Simulation summary

According to GGA-PBE, Nb2O5 (space group I4/mmm) has a theoretical minimum direct energy gap of 1.056 eV. Measurements on Nb2O5 (orthorhombic, Pbam) find a band gap of 3.5 eV.

According to GGA-PBEsol, AgSbTi2O6 (space group R3) (-2.25% biaxial strain in the (0001) plane) has an electron band mass of 1.18 m_0.

At the PET-OMAD-S (machine-learned potential) level, delta′-NbN (space group P63/mmc) (started as P63/mmc) shows an energy relative to the rock-salt phase of -154.2 meV/atom.

At the PET-OMat-S (machine-learned potential) level, TiNbCo₄ (space group Pmma) shows a minimum optical phonon frequency ω_min at the Γ point (imaginary modes negative) of 25.07 1/cm.

According to GGA-PBEsol, Mg2CdZnS4 (space group P4mm) has a volume per atom of 17.7 Å³ per atom.

At the PET-MAD-S 1.6 (machine-learned potential) level, GeSSe (space group C2) (C2-ordered) shows a volume per atom of 26.2 Å³ per atom.

According to GGA-PBEsol, Au₃Cu (space group Pm-3m) (uniaxial [001] strain of -1%) has a volume per atom of 15.7 Å³ per atom. As measured, unstrained Au3Cu (Pm-3m) has a volume of 17.07 Å³/atom (diffraction).

At the GGA-PBE level, NaCl-type indium monoantimonide shows a DOS within ~0.2 eV of E_F of 0.626 states/eV per atom and a mean Fermi velocity ⟨v_F⟩ of 9.967 10⁵ m/s.

At the GGA-PBEsol level, Ti₂PdCu (space group Pmm2) shows a DOS within ~0.2 eV of E_F of 1.057 states/eV per atom and a mean Fermi velocity ⟨v_F⟩ of 2.502 10⁵ m/s.

At the GGA-PBE level, AuBiTe₂ (space group P3m1) shows a volume per atom of 37.5 Å³ per atom.

At the GGA-PBEsol level, PbSnSSe (space group Amm2) (at 6 GPa) shows a volume per atom of 22.8 Å³ per atom.

According to GGA-PBEsol, K₂SbNbO₆ (space group Fm-3m) has a volume per atom of 12.6 Å³ per atom.